Computed values

MgCrF4 (C2/c) | r2SCAN+U | largest phonon frequency in the Brillouin zone 631 1/cm | maximum longitudinal phonon frequency at the Gamma point 631 1/cm | mean vibrational frequency 297 1/cm | Debye temperature from the mean phonon frequency 569 K | max. phononic bandgap width 0 1/cm | zero-point vibrational energy (ZPVE) 55.2 meV per atom
C$_{4}$H$_{4}$MnN$_{8}$O$_{2}$ (P2$_{1}$/c, monoclinic) | r2SCAN+rVV10 | largest phonon frequency in the Brillouin zone 3246 1/cm | mean vibrational frequency 878 1/cm | Debye temperature from the mean phonon frequency 1685 K | max. phononic bandgap width 992 1/cm | zero-point vibrational energy (ZPVE) 163.3 meV per atom | specific heat at constant volume at 298 K 0.929 J/g·K
Cd1 Mg1 S2 (I4$_{1}$/amd, tetragonal) | r2SCAN | largest phonon frequency in the Brillouin zone 359 1/cm | maximum longitudinal phonon frequency at the Gamma point 359 1/cm | mean vibrational frequency 180 1/cm | Debye temperature from the mean phonon frequency 345 K | max. phononic bandgap width 0 1/cm | zero-point vibrational energy (ZPVE) 33.5 meV per atom
S4 Sr1 Tb2 (Pnma, orthorhombic) | r2SCAN | largest phonon frequency in the Brillouin zone 351 1/cm | maximum longitudinal phonon frequency at the Gamma point 351 1/cm | mean vibrational frequency 174 1/cm | Debye temperature from the mean phonon frequency 333 K | max. phononic bandgap width 21 1/cm | zero-point vibrational energy (ZPVE) 32.3 meV per atom
Mg1 O8 Ru2 (P1, triclinic) | r2SCAN+rVV10 (remark: may be too low, without LO-TO splitting) | largest phonon frequency in the Brillouin zone 978 1/cm
Ba1 Cd1 F1 Sb1 (P4/nmm, tetragonal) | r2SCAN+rVV10 | largest phonon frequency in the Brillouin zone 309 1/cm | maximum longitudinal phonon frequency at the Gamma point 309 1/cm | mean vibrational frequency 124 1/cm | Debye temperature from the mean phonon frequency 238 K | max. phononic bandgap width 21 1/cm | zero-point vibrational energy (ZPVE) 23.1 meV per atom
B1 O9 Sm3 W1 (P6$_{3}$, hexagonal) | r2SCAN | largest phonon frequency in the Brillouin zone 1362 1/cm | maximum longitudinal phonon frequency at the Gamma point 1362 1/cm | mean vibrational frequency 406 1/cm | Debye temperature from the mean phonon frequency 778 K | max. phononic bandgap width 322 1/cm | zero-point vibrational energy (ZPVE) 75.4 meV per atom
Ba1 Be1 F1 O4 P1 (Cc, monoclinic) | r2SCAN | largest phonon frequency in the Brillouin zone 1155 1/cm | maximum longitudinal phonon frequency at the Gamma point 1155 1/cm | mean vibrational frequency 478 1/cm | Debye temperature from the mean phonon frequency 918 K | max. phononic bandgap width 157 1/cm | zero-point vibrational energy (ZPVE) 89.0 meV per atom
Ge1 Li2 O4 Rb2 (P$\bar{1}$, triclinic) | r2SCAN | largest phonon frequency in the Brillouin zone 792 1/cm | maximum longitudinal phonon frequency at the Gamma point 792 1/cm | mean vibrational frequency 328 1/cm | Debye temperature from the mean phonon frequency 630 K | max. phononic bandgap width 30 1/cm | zero-point vibrational energy (ZPVE) 61.0 meV per atom
H4 K2 Mg1 (I4/mmm, tetragonal) | r2SCAN | largest phonon frequency in the Brillouin zone 1358 1/cm | maximum longitudinal phonon frequency at the Gamma point 1249 1/cm | mean vibrational frequency 534 1/cm | Debye temperature from the mean phonon frequency 1025 K | max. phononic bandgap width 181 1/cm | zero-point vibrational energy (ZPVE) 99.4 meV per atom
In5 La3 O12 (Ia$\bar{3}$d, cubic) | r2SCAN | largest phonon frequency in the Brillouin zone 654 1/cm | mean vibrational frequency 297 1/cm | Debye temperature from the mean phonon frequency 570 K | max. phononic bandgap width 30 1/cm | zero-point vibrational energy (ZPVE) 55.3 meV per atom | specific heat at constant volume at 298 K 0.346 J/g·K
CsCoF3 (C2/m) | r2SCAN+U (remark: may be too low, without LO-TO splitting) | largest phonon frequency in the Brillouin zone 477 1/cm
As1 Sb1 Sn1 Zn1 (Cc, monoclinic) | r2SCAN+rVV10 (remark: may be too low, without LO-TO splitting) | largest phonon frequency in the Brillouin zone 239 1/cm
hafnium tin carbide MAX phase | r2SCAN | largest phonon frequency in the Brillouin zone 606 1/cm | mean vibrational frequency 241 1/cm | Debye temperature from the mean phonon frequency 462 K | max. phononic bandgap width 305 1/cm | zero-point vibrational energy (ZPVE) 44.8 meV per atom | specific heat at constant volume at 298 K 0.176 J/g·K
base-centered orthorhombic (BCO) titanium nickelide | r2SCAN | largest phonon frequency in the Brillouin zone 326 1/cm | mean vibrational frequency 195 1/cm | Debye temperature from the mean phonon frequency 375 K | max. phononic bandgap width 0 1/cm | zero-point vibrational energy (ZPVE) 36.3 meV per atom | specific heat at constant volume at 298 K 0.432 J/g·K [expt.: TiNi (P21/m): Debye temperature = 356.5 K (polycrystal, calorimetric, relaxation calorimetry)]
orthorhombic CaZrO3 (Pnma) | r2SCAN | largest phonon frequency in the Brillouin zone 770 1/cm | mean vibrational frequency 324 1/cm | Debye temperature from the mean phonon frequency 622 K | max. phononic bandgap width 157 1/cm | zero-point vibrational energy (ZPVE) 60.3 meV per atom | specific heat at constant volume at 298 K 0.557 J/g·K
eveite Mn$_{2}$(AsO$_{4}$)(OH) | r2SCAN+U | largest phonon frequency in the Brillouin zone 3753 1/cm | mean vibrational frequency 504 1/cm | Debye temperature from the mean phonon frequency 967 K | max. phononic bandgap width 2860 1/cm | zero-point vibrational energy (ZPVE) 93.8 meV per atom | specific heat at constant volume at 298 K 0.604 J/g·K
Ba8 O24 Re2 W3 (R$\bar{3}$m, rhombohedral) | r2SCAN (remark: has imaginary modes; may be too low, without LO-TO splitting) | largest phonon frequency in the Brillouin zone 932 1/cm
YRh3B2 (P6/mmm) | r2SCAN | largest phonon frequency in the Brillouin zone 673 1/cm | mean vibrational frequency 247 1/cm | Debye temperature from the mean phonon frequency 474 K | max. phononic bandgap width 0 1/cm | zero-point vibrational energy (ZPVE) 45.9 meV per atom | specific heat at constant volume at 298 K 0.309 J/g·K
Ag6 Ge1 Mn1 S8 (F$\bar{4}$3m, cubic) | r2SCAN | largest phonon frequency in the Brillouin zone 392 1/cm | mean vibrational frequency 170 1/cm | Debye temperature from the mean phonon frequency 327 K | max. phononic bandgap width 81 1/cm | zero-point vibrational energy (ZPVE) 31.7 meV per atom | specific heat at constant volume at 298 K 0.359 J/g·K
Y1 Zn12 (I4/mmm, tetragonal) | r2SCAN | largest phonon frequency in the Brillouin zone 282 1/cm | mean vibrational frequency 137 1/cm | Debye temperature from the mean phonon frequency 262 K | max. phononic bandgap width 0 1/cm | zero-point vibrational energy (ZPVE) 25.4 meV per atom | specific heat at constant volume at 298 K 0.356 J/g·K
AcSI (R-3m) | r2SCAN+rVV10 | largest phonon frequency in the Brillouin zone 283 1/cm | maximum longitudinal phonon frequency at the Gamma point 279 1/cm | mean vibrational frequency 127 1/cm | Debye temperature from the mean phonon frequency 244 K | max. phononic bandgap width 70 1/cm | zero-point vibrational energy (ZPVE) 23.6 meV per atom
Sr$_{3}$WO$_{6}$ (tristrontium tungstate) (R$\bar{3}$, rhombohedral) | r2SCAN | largest phonon frequency in the Brillouin zone 788 1/cm | mean vibrational frequency 310 1/cm | Debye temperature from the mean phonon frequency 594 K | max. phononic bandgap width 89 1/cm | zero-point vibrational energy (ZPVE) 57.6 meV per atom | specific heat at constant volume at 298 K 0.372 J/g·K
S5 Sn1 Tb2 (Pbam, orthorhombic) | r2SCAN | largest phonon frequency in the Brillouin zone 349 1/cm | maximum longitudinal phonon frequency at the Gamma point 349 1/cm | mean vibrational frequency 194 1/cm | Debye temperature from the mean phonon frequency 373 K | max. phononic bandgap width 0 1/cm | zero-point vibrational energy (ZPVE) 36.1 meV per atom
BaNb2O6 (Pbam) | r2SCAN | largest phonon frequency in the Brillouin zone 879 1/cm | maximum longitudinal phonon frequency at the Gamma point 845 1/cm | mean vibrational frequency 343 1/cm | Debye temperature from the mean phonon frequency 658 K | max. phononic bandgap width 0 1/cm | zero-point vibrational energy (ZPVE) 63.8 meV per atom
Co1 Ge1 Nb1 (Pnma, orthorhombic) | r2SCAN | largest phonon frequency in the Brillouin zone 319 1/cm | mean vibrational frequency 207 1/cm | Debye temperature from the mean phonon frequency 397 K | max. phononic bandgap width 9 1/cm | zero-point vibrational energy (ZPVE) 38.5 meV per atom | specific heat at constant volume at 298 K 0.305 J/g·K
Cu$_{2}$(PO$_{4}$)(OH) (dicopper hydroxide phosphate) (P2$_{1}$/c, monoclinic) | r2SCAN | largest phonon frequency in the Brillouin zone 3622 1/cm | maximum longitudinal phonon frequency at the Gamma point 3622 1/cm | mean vibrational frequency 578 1/cm | Debye temperature from the mean phonon frequency 1109 K | max. phononic bandgap width 2489 1/cm | zero-point vibrational energy (ZPVE) 107.5 meV per atom
Bi1 In1 Se2 (R3m, rhombohedral) | r2SCAN+rVV10 | largest phonon frequency in the Brillouin zone 169 1/cm | maximum longitudinal phonon frequency at the Gamma point 165 1/cm | mean vibrational frequency 87 1/cm | Debye temperature from the mean phonon frequency 168 K | max. phononic bandgap width 0 1/cm | zero-point vibrational energy (ZPVE) 16.2 meV per atom
Ca3 Mn1 N3 (Cmcm, orthorhombic) | r2SCAN | largest phonon frequency in the Brillouin zone 795 1/cm | maximum longitudinal phonon frequency at the Gamma point 788 1/cm | mean vibrational frequency 322 1/cm | Debye temperature from the mean phonon frequency 619 K | max. phononic bandgap width 164 1/cm | zero-point vibrational energy (ZPVE) 60.0 meV per atom
Al7 N8 Sc1 (Cm, monoclinic) | r2SCAN | largest phonon frequency in the Brillouin zone 894 1/cm | maximum longitudinal phonon frequency at the Gamma point 894 1/cm | mean vibrational frequency 507 1/cm | Debye temperature from the mean phonon frequency 973 K | max. phononic bandgap width 15 1/cm | zero-point vibrational energy (ZPVE) 94.3 meV per atom
tephroite (dimanganese silicate) | r2SCAN+U | largest phonon frequency in the Brillouin zone 1018 1/cm | maximum longitudinal phonon frequency at the Gamma point 1018 1/cm | mean vibrational frequency 402 1/cm | Debye temperature from the mean phonon frequency 772 K | max. phononic bandgap width 226 1/cm | zero-point vibrational energy (ZPVE) 74.8 meV per atom [expt.: Debye temperature = 535 K (300 K, from elastic constants)]
Hf1 In1 O6 Sr2 (P2$_{1}$/c, monoclinic) | r2SCAN (remark: may be too low, without LO-TO splitting) | largest phonon frequency in the Brillouin zone 731 1/cm